| crystal | space group | theory | remark | enthalpy of formation [eV/atom] | measured |
|---|---|---|---|---|---|
| EuPbTe₂ | R3̄m | DFT-PBE | - | -1.03 | - |
| ordered W₀.₅Mo₀.₅SSe | P6̄m2 | rev-vdW-DF2 | - | -0.78 | - |
| HfSn₂GeO₈ | Cmm2 | MACE-MPA-0 (machine-learned potential) | - | -2.24 | - |
| GaGeSbTe₄ | I4̄m2 | revPBE | doubtful: it includes the strain energy of another functional's geometry | 0.01 | - |
| VSiCSn | Pmm2 | rSCAN | not the ground state; doubtful: it includes the strain energy of another functional's geometry | 0.63 | - |
| VPF | Cmmm | DFT-PBEsol | not the ground state | -1.17 | - |
| potassium hexachlorotantalate(IV) | Fm3̄m | SevenNet-l3i5 (machine-learned potential) | - | -1.67 | formation enthalpy = -1684 kJ/mol (powder, 298.15 K, National Bureau of Standards evaluation of thermochemical measurements) |
| MnNbO₄ | Cmmm | DFT-PBEsol | not the ground state | -2.30 | - |
| Cs₂ZrBrI₅ | I4mm | DFT-PBE | - | -1.47 | - |
| NbZr₂Te₆ | C2/m | optB88-vdW | doubtful: it includes the strain energy of another functional's geometry | -0.69 | - |
| Y2InGaO6 | P-6m2 | DFT-PBE | doubtful: it includes the strain energy of another functional's geometry | -2.61 | - |
| ordered Sn₀.₂₅Ge₀.₂₅Si₀.₅O₂ | Amm2 | SevenNet-0 (machine-learned potential) | - | -2.01 | - |
| Li2AuSn | F-43m | LAK | - | -0.46 | - |
| lanthanum copper oxyselenide | P4/nmm | MACE-MPA-0 (machine-learned potential) | - | -2.10 | - |
| SnSi₅ | P3m1 | DFT (LDA) | - | 0.10 | - |
| ordered Sn₀.₄₃₇₅Si₀.₅₆₂₅ | P3m1 | DFT-PBE | - | 0.20 | - |
| Hf₂Nb₃N₅ | R3̄m | DFT-r2SCAN | - | -1.44 | - |
| potassium tetrachloroplatinate | P4/mmm | r2SCAN+rVV10 | - | -1.61 | formation enthalpy = -1068 kJ/mol (298 K) |
| Pb₃HfTi₂O₉ | P4mm | DFT (LDA) | doubtful: it includes the strain energy of another functional's geometry | -2.67 | - |
| Mg₂Cd₄Se₃Te₃ | P3m1 | DFT-PBEsol | - | -0.63 | - |
| LiAg3O2 | Pn-3m | r2SCAN+rVV10 | doubtful: it includes the strain energy of another functional's geometry | -0.31 | - |
| ordered Zr₀.₂₅Ti₁.₇₅N | Amm2 | DFT-r2SCAN | - | -1.43 | - |
| NdVO₃ | Pm3̄m | DFT-PBEsol | - | -2.99 | - |
| CuAgCl₂ | P4̄m2 | SevenNet-0+D3(BJ) (machine-learned potential) | - | -0.46 | - |
| InGa4As2Sb3 | R3m | DFT (LDA) | doubtful: it includes the strain energy of another functional's geometry | -0.16 | - |
| ordered Ga₀.₅Al₀.₅BAs₂ | Pmm2 | rev-vdW-DF2 | - | 0.46 | - |
| Pb₂ZrNbO₆ | Fm3̄m | DFT-PBEsol | - | -2.28 | - |
| HfSn | R3̄m | WC | - | -0.21 | - |
| AlB3N2Sb2 | P3m1 | rev-vdW-DF2 | - | 0.26 | - |
| ordered Mg₀.₅Zn₀.₅S₀.₅Se₀.₅ | P3m1 | DFT-PBE | - | -1.03 | - |
| TeSe | Imma | DFT (LDA) | doubtful: it includes the strain energy of another functional's geometry | 0.07 | - |
| RuPdNiSi₆ | P3m1 | PET-OMat-S (machine-learned potential) | - | -0.30 | - |